Simulation summary

compound & symmetry & case & method & remark & result & expt. \\
\hline
Cu2ZnIn2S5 & Cm & (100) surface & r2SCAN+rVV10 & may be polar & E_surf 0.84 J/m^2 & - \\
CdAlSbSe & Pmn21 & temperature: 300 & r2SCAN+rVV10 & - & lattice thermal conductivity along [001] at 300 K obtained by solving the BTE with r2SCAN force constants 6.15 W/mK & - \\
Co2TiSi & Fm-3m & - & r2SCAN meta-GGA & - & maximum atomic magnetic moment μ_max 1.17 Bohr magnetons; magnetisation μ_0M 0.50 T; magnitude of the spin polarisation P at the Fermi energy 100 %; E(lowest non-FM order) − E(FM) 144 meV per magnetic atom & saturation moment per atom = 0.4725 μB (polycrystal, 2 K, SQUID-VSM saturation magnetization) \\
SiAs4Te7 & P-3m1 & - & r2SCAN+D4 & - & average volume per atom 27.5 Å³/atom & - \\